DFT results

At the HSE level, BaLaO6SrTa in Cm (+3% [001] uniaxial strain, lateral dimensions fixed) shows a mean electron mass of 0.81 electron masses.
According to LMBJ, HgLi2SSe3Sn in Cm has a calculated smallest direct gap of 1.860 eV.
At the optB88-vdW level, WGe2 in I4/mmm (+2.4% biaxial strain in the (001) plane) shows a volume of 16.5 Å³ per atom.
At the SCAN level, HfMoN2 in P-6m2 shows a density of states within about 0.2 eV of the Fermi level of 0.350 states/eV per atom.
As measured, N2 (Pa-3) has an optical gap of 8.5 eV (film, 6 K, VUV absorption). According to HSE06+D3(BJ), N in P-1 (under 3 GPa) has a calculated band gap of 8.36 eV.
At the HSE level, Cu2NiSn in R3m shows a calculated band gap of 0.00 eV.
According to r²SCAN, Ba2Sc2O5 in P4/mmm (remark: doubtful) has a hole mass (harmonic mean over directions) of 1.215 m_e.
According to r²SCAN, Ti3Al4 in I4/mmm has a volume of 16.1 Å³ per atom.
According to rVV10, C13H12Cl2N2OZn in P-1 (under 2 GPa) (remark: doubtful: the cell isn't fully relaxed) has a mean electron mass of 4.16 electron masses.
At the MACE-MPA-0 (machine-learned potential) level, BMnW in P4/mbm (lattice parameters set to MoWB values) shows a bulk modulus of 125 GPa.
At the AM05 level, Cs2HI in P4/mbm (+1% isotropic strain within the (001) plane) shows a calculated band gap of 2.88 eV.
According to GGA-PBEsol, Al4CuNiRh2 in Amm2 has a volume of 12.8 Å³ per atom.
At the DFT-LDA level, CoGaGe in P4/nmm (-1.2% biaxial strain in the (001) plane) (remark: doubtful: the smearing may have much effect on the result) shows a net moment of 0.00 μB per atom.
At the MACE-MPA-0 (machine-learned potential) level, SnSTe in Pm (Pm order with 63% unlike pairs) (remark: doubtful: it includes the strain energy of another functional's geometry) shows an energy relative to the Aem2 order of -13.66 meV/atom.
According to MEAM (force field), Fe5Ni7 in C2/m (remark: without LO-TO splitting) has a top optical phonon of 287 cm⁻¹.
At the N12 level, MgSn3N4 in I4/mmm shows a density of states within about 0.2 eV of the Fermi level of 0.204 states/eV per atom.
According to GGA-PBEsol, Co2Pd3Fe in Pmm2 (-1.5% uniaxial strain along [001], other dimensions held) has a density of states within about 0.2 eV of the Fermi level of 0.984 states/eV per atom, a spin polarisation near the Fermi level of -72.98 % and a largest spin moment on one atom of 3.007 μB.
At the r²SCAN level, In4Sb2SeSn in Ama2 shows a volume of 34.3 Å³ per atom.
According to HSE, HfO6Sr2Ti in P4/mmm (under 10 GPa) has a change in volume of -4.796 %.
According to PET-OMat-S (machine-learned potential), ordered Cr2In0.5Ga0.5 in P4/nmm has a volume of 13.7 Å³ per atom.
According to MS-B86bl, ZrV2N in Cmmm has a density of states within about 0.2 eV of the Fermi level of 0.958 states/eV per atom and a mean Fermi velocity of 2.112 10⁵ m/s.
At the r²SCAN level, Cu3SSeTl2 in R3m shows an energy of formation of -0.22 eV per atom.
According to GGA-PBEsol, GaMnRu2 in R-3m has a density of states within about 0.4 eV of the Fermi level of 0.462 states/eV per atom and a largest spin moment on one atom of 2.524 μB.
According to MS1, Hg2Pb3S6Sn in P3m1 has a volume of 24.4 Å³ per atom.